{"compound": "Ni5Al3", "space_group": "Cmmm", "system": "Pd substituting for Ni (next to 6 Al and 6 Ni), 1 in 20", "method": "PET-OMat-S (machine-learned potential)", "substitutional energy [eV]": -0.22}
{"compound": "epsilon-Mn4N", "method": "MACE-MPA-0 (machine-learned potential)", "volume [Å3/atom]": 10.4, "experiment": "volume = 11.57 Å³/atom (diffraction)"}
{"compound": "Al5N4P", "space_group": "I-4m2", "system": "neutral N vacancy (site 1 of 2), 50-atom cell, from the pure elements", "method": "r²SCAN", "E_form [eV]": 5.37}
{"compound": "As1 Ge2 La4", "space_group": "I-42d, no. 122", "system": "Si incorporated on the Ge sublattice (SiGe), 1 in 8", "method": "r2SCAN+SOC", "remark": "doubtful: it includes the strain energy of another functional's geometry", "substitutional energy [eV]": 0.47}
{"compound": "CaGa2SiN4", "space_group": "I-42m", "system": "(100) surface, 7.4 Å film", "method": "HISS+SOC", "calculated min. direct gap [eV]": 1.668}
{"compound": "tetragonal AgGaS2", "system": "Na incorporated on the Ga sublattice (NaGa), 1 in 10", "method": "PET-MAD-S 1.6 (machine-learned potential)", "substitutional energy [eV]": 1.53}
{"compound": "(10-10)-oriented Cu1 Pd1 surface", "space_group": "R-3m, no. 166", "system": "9.3 Å film", "method": "HSE", "calculated VBM–CBM gap [eV]": 0.00, "experiment": "bulk Cu1 Pd1 (Pm-3m): band gap = 0 eV (metallic, no gap)"}
{"compound": "(110)-oriented Os1 Ru1 Te4 surface", "space_group": "P2/m, no. 10", "system": "6.4 Å film", "method": "SG4", "work function φ [eV]": 4.43}
{"compound": "V3S4", "space_group": "C2/m", "method": "GGA-PBEsol", "remark": "not the ground state", "volume [Å3/atom]": 14.7, "experiment": "volume = 15.62 Å³/atom (diffraction)"}
{"compound": "C3 Mo2 Ti2", "space_group": "R-3m, no. 166", "system": "B incorporated on the C sublattice (BC) (next to 6 Ti), 1 in 12", "method": "r2SCAN+SOC", "density of states within about 0.4 eV of the Fermi energy [states/eV per atom]": 0.312}
{"compound": "Ge2 Ni1 Pt1 Si2 Zr4", "space_group": "Cm, no. 8", "method": "r2SCAN+rVV10", "E_form [eV/atom]": -1.00}
{"compound": "perovskite LaVO3", "space_group": "Pnma, no. 62", "method": "EV93", "remark": "not the ground state", "net magnetic moment μ [μ_B/atom]": 0.40}
{"compound": "Cd2 Mg1 Se6 Zn3", "space_group": "P3m1, no. 156", "method": "r²SCAN", "lattice parameter a [angstrom]": 4.135, "cell length c [angstrom]": 20.51}
{"compound": "(11-20)-oriented N4 Ta3 V1 surface", "space_group": "P-6m2, no. 187", "system": "5.8 Å film", "method": "HSE", "largest single-site spin moment (m_max) [μB]": 1.536}
{"compound": "La3ZnIn2", "space_group": "P4/mmm", "method": "GGA-PBEsol", "E_form [eV/atom]": -0.44}
{"compound": "Co2 Pd1 Sc3", "space_group": "P4/mmm, no. 123", "system": "neutral Co on the Pd site (CoPd), 24-atom cell", "method": "r²SCAN", "mean outward displacement of first-shell atoms from the defect site [angstrom]": -0.022, "maximum change in position of a host atom [angstrom]": 0.038}
{"compound": "As1 Cd1 P1 Sr2", "space_group": "Cmc2_1, no. 36", "method": "DFT-LDA", "calculated VBM–CBM gap [eV]": 0.50}
{"compound": "(11-20)-oriented Cl6 Nb1 Rb1 surface", "space_group": "R-3, no. 148", "system": "14.1 Å film", "method": "DFT-LDA", "electron affinity χ [eV]": 5.51}
{"compound": "Ni8 Sb1", "space_group": "I4/mmm, no. 139", "system": "neutral missing Ni atom (VNi) (next to 11 Ni and 1 Sb), 27-atom cell", "method": "PBEsol+DMFT", "largest lasting magnetic moment of any d shell in the paramagnetic regime [μB]": 0.310, "maximum equal-time d-shell moment [μB]": 1.038}
{"compound": "Ir1 Sn4", "system": "film with its surfaces parallel to the (100) planes, about 13 Å thick, with Ga for the outermost Sn", "method": "GGA-PBEsol", "mean nearest-neighbour distance [angstrom]": 2.617, "distance between the outermost atomic planes [angstrom]": 11.55, "minimum distance d_min from a substitution site to any atom in the rest of the slab [angstrom]": 2.404}
{"compound": "ordered Hf0.8Zr0.2Fe", "space_group": "P4/mmm, no. 123", "method": "MACE-MPA-0 (machine-learned potential)", "lowest q = 0 optical phonon frequency ν_opt (minus sign if imaginary) [1/cm]": 45.06}
{"compound": "Si8C7Ge", "space_group": "F-43m", "system": "neutral C interstitial, 64-atom cell", "method": "mBEEF", "calculated HOMO-LUMO gap [eV]": 0.135}
{"compound": "(110)-oriented Mg4 Mn1 Pd5 surface", "space_group": "P4/mmm, no. 123", "system": "8.5 Å film", "method": "GGA-PBEsol", "remark": "not the ground state", "work function φ [eV]": 4.13}
{"compound": "RbMoTeO6", "space_group": "P312", "system": "(11-20) surface, 5.3 Å film", "method": "DFT-LDA", "remark": "doubtful: it includes the strain energy of another functional's geometry", "surface formation energy [J m⁻²]": 0.56}